Calculated properties

Compound; Space group; Case; Functional; Volume [Å³/atom]; experiment
hexagonal tripotassium bismuthide; P6₃/mmc; -; DFT-LDA; 41.0; volume = 45.17 Å³/atom (diffraction)
CdH₁₂TeO₉; R3; under 3 GPa; GGA-PBEsol; 8.6; -